PBE+D3 run on (110)-oriented ZB indium monophosphide surface, film thickness 10.3 Å finished: E_vac − E_CBM = 4.04 eV; vs observed: electron affinity = 4.4 eV ((110) face, derived from the photoelectric threshold)
PET-OMat-S (machine-learned potential) run on α-SnO (P4/nmm), Sb substituting for Sn, 1 in 16 (remark: doubtful: it includes the strain energy of another functional's geometry) finished: substitutional energy = 1.02 eV
GGA-PBEsol run on Sr2TiTaO6 (P4/mmm, no. 123), neutral O vacancy (next to 2 Ti), 30-atom simulation cell, with respect to the elemental phases finished: formation enthalpy = 6.42 eV
PET-OMat-S (machine-learned potential) run on (11-20)-oriented WC-type niobium(III) nitride surface, film thickness 8.8 Å finished: γ_surf = 2.71 J/m²
AM05 run on BaIr2P2 (I4/mmm, no. 139), substitutional S on the P site, substituted fraction x = 1/10 (remark: doubtful: it includes the strain energy of another functional's geometry) finished: substitutional energy = 1.07 eV
revTPSS run on titanium monoarsenide (P6_3/mmc, no. 194), neutral Ti interstitial, 32-site supercell finished: density of states N(E) averaged over approximately E_F ± 0.4 eV = 0.587 states/eV per atom
PET-OMAD-S (machine-learned potential) run on WC-type tantalum(IV) carbide finished: G_H = 128.9 GPa, aggregate Young's modulus Y (VRH) = 333.8 GPa, c11 = 433.0 GPa, c12 = 150.0 GPa, c13 = 171.9 GPa, c33 = 617.9 GPa; vs observed: TaC (Fm-3m): shear modulus = 221 GPa, Young's modulus = 560 GPa
GGA-PBE run on Ag (Fm-3m), (110) surface, 5.7 Å film (remark: doubtful: it includes the strain energy of another functional's geometry) finished: γ_surf = 0.86 J/m²; vs observed: Ag (Fm-3m): mean surface energy = 1.14 J/m²
MACE-MPA-0 (machine-learned potential) run on In2PAs (P3m1, no. 156) finished: V/N = 28.1 Å3/atom
GGA-PBEsol run on manganous oxide (R-3m, no. 166), neutral O vacancy, 28-site supercell finished: total magnetic moment per cell = 0.000 μ_B, max. atomic spin moment m_s = 4.272 μ_B
PBE+D3(BJ) run on ReW3S4Se4 (R3m, no. 160) finished: E_f = -0.63 eV atom⁻¹
PET-MAD-S 1.6+D3(BJ) (machine-learned potential) run on monoclinic indium(II) selenide, sheet, N = 4 layers finished: energy of cleavage = 0.45 J/m²
PBE+D3(BJ) run on hexagonal zinc thioindate (P6_3mc, no. 186), substitutional Ga on the Zn site, substituted fraction x = 1/6 finished: substitutional energy = -0.04 eV
GGA-PBEsol run on (10-10)-oriented hcp elemental ruthenium surface (P6_3/mmc, no. 194), film thickness 4.7 Å finished: ⟨d_NN⟩ = 2.560 Å, separation of the film's two opposite outermost atomic planes = 2.810 Å, smallest interatomic separation = 2.560 Å
r²SCAN run on ScSbSeTe2, neutral Te antisite on the Se site in a sheet, 35-atom simulation cell, with respect to the elemental phases finished: formation enthalpy = 0.19 eV
MACE-MPA-0 (machine-learned potential) run on (11-20)-oriented CuAgInSn surface (P3m1, no. 156), film thickness 4.3 Å finished: γ_surf = 0.55 J/m²